Computed values

Q: What does SevenNet-l3i5 (machine-learned potential) give for Au2SbBi (space group P4/mmm)?
A: The ΔEf is 0.03 eV per atom.

Task: estimate the rigid-ion Morse (force field) result for BaSrTi2O6 (space group I4mm) ((001) plane strained biaxially by -2.4%) (remark: doubtful).
Answer: E(ε) − E(0) 11.13 meV per atom and direction-averaged in-plane stress σip (positive for tension) -6.212 GPa

Task: estimate the DFT-LDA result for In2Al2P3Bi (space group Pm).
Answer: cell volume per atom 24.8 A^3/atom

Task: estimate the DFT (PBE) result for an isolated sheet of AgBiCl4 (uniaxial strain of +4% parallel to the shortest primitive vector) (remark: doubtful).
Answer: hole effective mass (harmonic mean over directions) 1.682 m₀

Q: What does HSE06@PBE give for SnHfO4 (space group I41/a)?
A: The calculated bandgap is 4.84 eV.

Task: estimate the DFT (PBE) result for an isolated sheet of BiAsSe2Te (strained +2% along both in-plane axes) (remark: doubtful).
Answer: IP 5.96 eV

Q: What does PBE+D3(BJ) give for TaWSe2Te2 (space group P3m1) (+0.75% biaxial strain in the (0001) plane)?
A: The E(ε) − E(0) is 0.629 meV per atom and the direction-averaged in-plane stress σip (positive for tension) is 0.906 GPa.

Task: estimate the PBEsol+D3(BJ) result for MgCu6Zn (space group P4/mmm) (-1.6% biaxial strain in the (110) plane).
Answer: average DOS within approximately ±0.2 eV of the Fermi level 0.285 states/eV per atom

Task: estimate the SCAN result for Nb2Si3C5 (space group R3m).
Answer: average DOS within approximately ±0.2 eV of the Fermi level 0.187 states/eV per atom

Q: What does DFT (PBE) give for InGa2AlO6 (space group R3) ((0001) plane strained biaxially by +3%)?
A: The E(ε) − E(0) is 22.67 meV per atom and the direction-averaged in-plane stress σip (positive for tension) is 11.51 GPa.

Q: What does DFT (PBE) give for KLaZr2O6 (space group Pmma)?
A: The a is 5.840 Å, the lattice parameter b is 8.337 Å, the unit-cell edge length c is 5.839 Å, the ρ is 5.332 g/cm^3, the average nearest-neighbor distance ⟨dNN⟩ is 2.190 Å and the shortest interatomic distance involving Zr is 2.066 Å.

Q: What does MACE-MPA-0 (machine-learned potential) give for In3Al3N4As2 (space group P3m1) ((0001) plane strained biaxially by -1.5%)?
A: The cell volume per atom is 16.9 A^3/atom.

Q: What does r2SCAN meta-GGA give for Ge3Sn3N8 (space group P-6)?
A: The conduction-band effective mass is 0.18 m₀.

As measured, H2CdO2 (P-3m1) has a band gap of 4.45 eV (nanostructure, 40 nm, optical absorption).
Task: estimate the HSE06@PBE result for hexagonal H2CdO2 (ε_[0001] = -0.5%, uniaxial).
Answer: calculated bandgap 3.21 eV

Q: What does r2SCAN meta-GGA give for Ba2ZrTiO6 (space group Fm-3m)?
A: The conduction-band effective mass is 0.62 m₀.

Q: What does HSE06@PBE give for GeSiN2O (space group P21) (-2% uniaxial strain along [010])?
A: The calculated lowest direct band-gap energy E_dir is 5.365 eV.